DFT results

According to PBEsol, gamma′-TiCo3 (remark: doubtful) has a lattice constant a of 3.553 angstrom and an average nearest-neighbour interatomic distance of 2.513 angstrom. In experiments on TiCo3 (Pm-3m), a = 3.571 Å (diffraction).
At the PBEsol level, Mn2Ge (P63/mmc) (uniaxial strain ∥ [0001]: -2%) shows a lattice constant a of 4.122 angstrom, a c lattice constant of 4.887 angstrom, a density of 8.428 g/cm^3, an average nearest-neighbour interatomic distance of 2.401 angstrom, a shortest center-to-vertex distance in the Ge coordination polyhedron of 2.380 angstrom and a first-shell Ge bond distance (max.) of 2.675 angstrom.